Simulation summary

At the HSE06+D3 level, CsKSn2O3 [No. 166] shows an average volume per atom of 22.9 A^3/atom.
At the DFT (r2SCAN) level, aluminate sodalite Ca4Al6O12S shows an average volume per atom of 15.9 A^3/atom.
At the r2SCAN+U+rVV10 level, KGdCuO3 [P21/m] shows an average volume per atom of 14.9 A^3/atom.
According to rev-vdW-DF2, InSb7(PO4)8 [No. 1] (ISPIN = 1) has an average volume per atom of 13.6 A^3/atom.
At the r2SCAN+rVV10 level, Sb2TeI [No. 166] shows an average volume per atom of 35.9 A^3/atom.
At the r2SCAN+U+rVV10 level, pyrophanite (MnTiO3) [No. 148] shows an average volume per atom of 10.8 A^3/atom. In the lab, it shows a volume of 10.89 Å³/atom (diffraction).
At the r2SCAN+rVV10 level, Ta7S12 [No. 12] shows an average volume per atom of 18.6 A^3/atom.
According to DFT (r2SCAN), CaGa [No. 63] has an average volume per atom of 25.7 A^3/atom.
At the DFT (r2SCAN) level, CaCO3 [No. 150] shows an average volume per atom of 12.3 A^3/atom. In experiments on CaCO3 (R-3c), the volume is 12.14 Å³/atom (diffraction).
At the r2SCAN+rVV10 level, NaTl3S2 [No. 26] shows an average volume per atom of 26.7 A^3/atom.
According to DFT (r2SCAN), Cu2O [No. 136] has an average volume per atom of 11.3 A^3/atom. Measurements on Cu2O (Pn-3m) find a volume of 12.96 Å³/atom (diffraction).
According to r2SCAN+rVV10, Hg(SH)Cl [No. 186] has an average volume per atom of 20.3 A^3/atom.